First-principles data

NbOBrI [C2]
functional: HSE06@PBE
theoretical bandgap: 1.56 eV

Ru₂Pt₅Ge₂Si₂ [P3m1]
functional: PBEsol
theoretical bandgap: 0.00 eV

3R-MoS2 [R3m], sheet, 2 layers
functional: HSE06@PBE
theoretical bandgap: 1.76 eV

W2MoGe2Si4 [Fmm2], (100) surface, 9.2 Å film
functional: r²SCAN+SOC
theoretical bandgap: 0.00 eV

GaAlO₃ (101̄1) [R3̄], 4.0 Å film
functional: HSE06@PBE
theoretical bandgap: 4.36 eV
experimental value: GaAlO3 (alloy, R-3c): band gap = 6.45 eV (film, XPS energy-loss onset)

CO₂, (0001) film, about 8 Å thick, with Se for the outermost O
functional: HSE06@PBE
theoretical bandgap: 2.64 eV

GaSe [P-6m2], sheet, 3 layers
functional: HSE06@PBE
theoretical bandgap: 1.95 eV
experimental value: GaSe (trilayer, P-6m2): band gap = 2.3 eV (few layers, film, 3 layers, scanning tunnelling spectroscopy)

ordered Mg₀.₅Zn₀.₅O (110) [P4/mmm], 8.5 Å film
functional: HSE06@PBE
theoretical bandgap: 2.98 eV
experimental value: Mg0.5Zn0.5O (alloy, P63mc): band gap = 4.5 eV (film)

β-Ge3N4 [P63/m], (0001) surface, 7.7 Å film
functional: HSE06@PBE
theoretical bandgap: 2.05 eV

ordered In₀.₈Ga₀.₂As₀.₄Sb₀.₆ [Cm]
functional: HSE06
theoretical bandgap: 0.17 eV

Sc₄AlInN₆ [Cm]
functional: PBEsol
theoretical bandgap: 0.70 eV

NiPdPt₄Ge₃ [Pm]
functional: AM05
theoretical bandgap: 0.00 eV

ordered Mg₀.₈Cd₀.₂O [Immm]
functional: PBE+D3
theoretical bandgap: 2.35 eV

AlNbO₄ [Cmc2₁]
functional: HSE06@PBE
theoretical bandgap: 5.03 eV

MgGeO₃ ilmenite (112̄0), 7.4 Å film
functional: HSE06@PBE
theoretical bandgap: 4.54 eV
experimental value: bulk MgGeO3 (Pbca): optical gap = 5.68 eV (polycrystal, 295 K, diffuse reflectance)

SrCo₂As₂ (101) [I4/mmm], 7.4 Å film
functional: LDA
theoretical bandgap: 0.00 eV